Simulation summary

Crystal & Symmetry & System & Theory & Remark & Highest-frequency Γ mode without LO–TO splitting [cm-1] & lab value \\
\hline
NaH$_{2}$N & P-42$_{1}$m & -1.5% biaxial strain in (001), no Poisson relaxation & rVV10 & without LO-TO splitting & 3267 & unstrained NaH2N (Fddd): highest zone-centre phonon 3258 cm⁻¹ (powder, 295 K, Raman spectroscopy) \\
rock-salt InSe & Fm-3m & - & vdW-DF3-opt2 & without LO-TO splitting & 94 & InSe (γ (3R), R3m): highest zone-centre phonon 225 cm⁻¹ (single crystal, A1 nonpolar mode, Raman scattering) \\
NiSrH$_{6}$ & R-3m & - & DFT-r2SCAN & without LO-TO splitting & 2057 & - \\
As$_{2}$Se$_{3}$ & P-3m1 & biaxially strained by +1.6% in the (0001) plane & HSE06+D3 & without LO-TO splitting & 260 & - \\